Simulation summary

LiBH4 [R3m] by DFT-PBE → net magnetic moment μ 0.00 μB/atom
Mn2Si2O7 [C2/m] by r2SCAN+U+rVV10 → net magnetic moment μ 0.00 μB/atom
cesium tin selenide (Cs2Sn4Se9) [C2] by r2SCAN+rVV10 → net magnetic moment μ 0.00 μB/atom
Ir2BeZn intermetallic [P4/mmm] by DFT-r2SCAN → net magnetic moment μ 0.00 μB/atom
KMnO4 [Pnma] by DFT-r2SCAN → net magnetic moment μ 0.00 μB/atom
AgBeSi3P5 [P1] by HSEsol → net magnetic moment μ 0.00 μB/atom
Fe3Sn intermetallic [Pm-3m] by DFT-PBE → net magnetic moment μ 1.74 μB/atom [measured: Fe3Sn (P63/mmc): saturation moment per atom = 1.7 μB (single crystal, 2 K, SQUID magnetometry)]
gadolinium iridium silicide (Gd2Ir3Si5) [Ibam] by DFT-r2SCAN → net magnetic moment μ 0.00 μB/atom
CeYNi4 intermetallic [F-43m] by DFT-r2SCAN → net magnetic moment μ 0.09 μB/atom
Ti5CuP3 [Amm2] by DFT-PBEsol → net magnetic moment μ 0.00 μB/atom
LuAsSe [P4/nmm] by DFT-r2SCAN → net magnetic moment μ 0.00 μB/atom
potassium mercury phosphide (KHgP) [P6_3/mmc] by DFT-PBE → net magnetic moment μ 0.00 μB/atom
NaB5C [P4mm] by DFT-PBE → net magnetic moment μ 0.00 μB/atom
potassium mercury cadmium phosphide (K2HgCdP2) [Ibam] by r2SCAN+rVV10 → net magnetic moment μ 0.00 μB/atom
TaNi6Al [P-6m2] by DFT-r2SCAN → net magnetic moment μ 0.00 μB/atom
NbIBr3 [C2] by r2SCAN+rVV10 → net magnetic moment μ 0.00 μB/atom
Cs4Pb9 [I4mm] by DFT-r2SCAN → net magnetic moment μ 0.00 μB/atom
lithium zirconium bromide (Li2ZrBr6) [P-31c] by DFT-r2SCAN → net magnetic moment μ 0.00 μB/atom
cesium ytterbium bromide (CsYbBr3) [Pm-3m] by DFT-r2SCAN → net magnetic moment μ 0.00 μB/atom
barium magnesium lead antimonide (BaMg4PbSb2) [P4/mmm] by HSEsol → net magnetic moment μ 0.00 μB/atom
manganese thorium iodide (MnThI6) [R-3] by r2SCAN+U → net magnetic moment μ 0.00 μB/atom
sodium silver manganese chloride (NaAg2MnCl6) [C2/m] by r2SCAN+U+rVV10 (remark: the magnetic order is undecided) → net magnetic moment μ 0.40 μB/atom
magnesium iron molybdenum oxide (MgFeMo2O8) [C2/m] by r2SCAN+U → net magnetic moment μ 0.00 μB/atom
barium strontium iron oxide (BaSrFe2O6) [P4/mmm] by DFT-r2SCAN (remark: the magnetic order is undecided) → net magnetic moment μ 0.80 μB/atom